Simulation summary

TiAl in C2/m, No. 12 / PBEsol / a-axis length: 9.995 Å / cell length b: 2.939 Å / c: 4.737 Å / density: 3.913 g/cm³ / mean nearest-neighbour (NN) spacing: 2.739 Å / lattice parameter β (conventional cell): 114.1 degrees; vs measured: TiAl (P4/mmm): density = 3.8 g/cm³ (given as specific gravity)
ordered Ga₀.₅Al₀.₅Sb in R3m, No. 160 / PBE / a-axis length: 4.395 Å / c: 21.51 Å / density: 4.709 g/cm³ / mean nearest-neighbour (NN) spacing: 2.690 Å / closest atom–atom distance: 2.689 Å
ordered InAs₀.₂₅P₀.₇₅ in P-43m, No. 215, tin dopant on an arsenic site (SnAs), 1 in 4 / r2SCAN / a-axis length: 5.983 Å / average bond length at the dopant site (4 nearest neighbors): 2.727 Å / lattice volume change on a per-atom basis: 1.463 %
Ti₃Ta₃Al₂C₄ in P3m1, No. 156, gallium dopant on an aluminum site (GaAl) (next to 6 Al and 6 Ta), 1 in 8 / PBE / a-axis length: 3.100 Å / c: 18.74 Å / average bond length at the dopant site (12 nearest neighbors): 2.979 Å / lattice volume change on a per-atom basis: -0.042 %
Heusler LuAu₂In / r2SCAN / a-axis length: 6.870 Å; vs measured: a = 6.822 Å
TaNbN2 in P-6m2, P substituting for N, 1 in 18 / PBEsol / a-axis length: 2.981 Å / c: 5.583 Å / average bond length at the dopant site (6 nearest neighbors): 2.333 Å / lattice volume change on a per-atom basis: 2.863 %
ordered Ta₀.₂₅Nb₀.₇₅O₂ in Cmmm, No. 65, nitrogen dopant on an oxygen site (NO) (site 2 of 3), 1 in 16 / PBE / a-axis length: 6.926 Å / cell length b: 6.962 Å / c: 5.984 Å / average bond length at the dopant site (3 nearest neighbors): 2.008 Å / lattice volume change on a per-atom basis: 0.179 %
GaAlAsSb in R3m, No. 160 / PBEsol / a-axis length: 4.189 Å / c: 20.52 Å / density: 4.688 g/cm³ / mean nearest-neighbour (NN) spacing: 2.516 Å / closest atom–atom distance: 2.461 Å
fcc Pd, substitutional aluminum (AlPd), 1 in 27 / PBEsol / a-axis length: 3.868 Å / average bond length at the dopant site (12 nearest neighbors): 2.707 Å / lattice volume change on a per-atom basis: -0.315 %
BeZnSe2 in I-42d, Au substituting for Zn, 1 in 8 / PBE / a-axis length: 5.472 Å / c: 10.89 Å / average bond length at the dopant site (4 nearest neighbors): 2.591 Å / lattice volume change on a per-atom basis: 0.725 %
ordered MnS₀.₅Se₀.₅ in R-3m, No. 166 / PBEsol / a-axis length: 3.658 Å / c: 17.70 Å
Au₂CuSn₃ in P-3m1, No. 164 / PBEsol / a-axis length: 4.265 Å / c: 16.03 Å
AlBNSb in R3m, No. 160, silicon dopant on an aluminum site (SiAl), 1 in 7 / PBEsol / a-axis length: 3.399 Å / c: 17.25 Å / average bond length at the dopant site (3 nearest neighbors): 1.884 Å / lattice volume change on a per-atom basis: -0.181 %
calcite-type AlBO₃, mercury dopant on an aluminum site (HgAl), 1 in 8 / PBE / a-axis length: 4.571 Å / c: 14.29 Å / average bond length at the dopant site (6 nearest neighbors): 2.239 Å / lattice volume change on a per-atom basis: 5.795 %
YFe₂B₂ in I4/mmm, No. 139 / PBE / a-axis length: 3.607 Å / c: 9.430 Å / density: 6.014 g/cm³ / mean nearest-neighbour (NN) spacing: 2.191 Å / closest atom–atom distance: 1.999 Å; vs measured: a = 3.546, c = 9.555 Å (CeAl2Ga2 type)
ordered Hf₀.₇₅Zr₀.₂₅O₂ in Pmm2, No. 25, titanium dopant on a hafnium site (TiHf) (site 2 of 2), 1 in 6 / PBEsol / a-axis length: 3.541 Å / cell length b: 7.109 Å / c: 5.157 Å / average bond length at the dopant site (4 nearest neighbors): 1.882 Å / lattice volume change on a per-atom basis: -0.441 %
Fe₂CoNi in Pmmm, No. 47 / LDA / a-axis length: 2.414 Å / cell length b: 3.435 Å / c: 4.836 Å / density: 9.498 g/cm³ / mean nearest-neighbour (NN) spacing: 2.387 Å / closest atom–atom distance: 2.362 Å
CdBe₄S₃Se₂ in R3m, No. 160 / PBEsol / a-axis length: 3.618 Å / c: 45.31 Å
Ag2In5, (001) film, about 7 Å thick ({210} on the underlying cubic axes) / PBEsol / a-axis length: 4.346 Å / cell length b: 10.07 Å / mean nearest-neighbour (NN) spacing: 2.923 Å / thickness d from the bottommost to the topmost atom: 6.376 Å
Mo₆InAs in Pm-3, No. 200 / PBEsol / a-axis length: 4.984 Å
Cu in Fm-3m, No. 225 / PBE / a-axis length: 3.632 Å / density: 8.811 g/cm³ / mean nearest-neighbour (NN) spacing: 2.568 Å / closest atom–atom distance: 2.568 Å; vs measured: a = 3.61 Å (fcc, 298 K), density = 8.93 g/cm³ (cubic, 298 K)
MoWTe4, sheet / PBEsol (remark: doubtful) / a-axis length: 3.430 Å / cell length b: 6.262 Å
ordered Hf₀.₅Zr₀.₅O₂ in P2₁, No. 4 / PBE / a-axis length: 5.175 Å / cell length b: 5.228 Å / c: 5.365 Å / density: 7.747 g/cm³ / mean nearest-neighbour (NN) spacing: 2.091 Å / lattice parameter β (conventional cell): 99.66 degrees
CdSnP₂ in R3m, No. 160 / PBEsol / a-axis length: 4.167 Å / c: 20.20 Å
ordered WGe₀.₅Si₁.₅ in Amm2, No. 38 / PBE / a-axis length: 4.608 Å / cell length b: 4.609 Å / c: 7.969 Å / density: 10.29 g/cm³ / mean nearest-neighbour (NN) spacing: 2.627 Å / closest atom–atom distance: 2.604 Å
ordered Ba₀.₅Sr₀.₅Ga₄ in C2/m, No. 12 / PBE / a-axis length: 11.75 Å / cell length b: 4.638 Å / c: 9.030 Å / density: 5.719 g/cm³ / mean nearest-neighbour (NN) spacing: 2.800 Å / lattice parameter β (conventional cell): 112.5 degrees
Bi₂Sb₂Se₃Te₃ in Cm, No. 8 / PBE+D3(BJ) / a-axis length: 19.62 Å / cell length b: 4.211 Å / c: 7.290 Å / density: 7.119 g/cm³ / mean nearest-neighbour (NN) spacing: 2.923 Å / lattice parameter β (conventional cell): 97.14 degrees
ordered Sn₀.₇₅Ge₀.₂₅O, freestanding sheet / PBEsol (remark: doubtful) / a-axis length: 6.515 Å / cell length b: 7.645 Å / mean bond length at the Sn site for 3-fold coordination: 2.150 Å
zinc-blende ZnS / LDA / a-axis length: 5.285 Å; vs measured: a = 5.41 Å (quoted from Landolt-Börnstein)
W2NiCuAl4 in P4/mmm, Nb substituting for W (next to 8 Al and 4 Cu), 25% Nb / PBEsol / a-axis length: 3.853 Å / c: 7.576 Å / average bond length at the dopant site (12 nearest neighbors): 2.745 Å / lattice volume change on a per-atom basis: 1.266 %
PtSTe in P3m1, No. 156 / PBE+D3(BJ) / a-axis length: 3.837 Å / c: 4.728 Å
WO₃ in P-42₁m, No. 113, vanadium dopant on a tungsten site, 1 in 8 / PBE / a-axis length: 7.593 Å / c: 3.951 Å / average bond length at the dopant site (6 nearest neighbors): 1.923 Å / lattice volume change on a per-atom basis: -0.774 %